First-principles data

Formula; Symmetry; experiment; Method; Mean atomic volume [Å³ per atom]
MgRu2Se5; C2/m, No. 12; -; r2SCAN+rVV10; 19
AgTaO3; R-3c; AgTaO3 (R3c): volume = 12.10 Å³/atom (diffraction); r2SCAN; 12
HfV6Rh; Pm; -; r2SCAN; 15
Sr3La2Sb4; P41212; -; r2SCAN; 35
O6PtTi2; Pbcn, No. 60; -; r2SCAN; 10
LiN2P; Pna2_1, No. 33; LiN2P (I-42d): volume = 9.31 Å³/atom (diffraction); r2SCAN; 9
BrCl6MnRb2; C2/m, No. 12; -; HSE06; 32
Mo2N4Ni3; P2/m, No. 10; -; r2SCAN; 10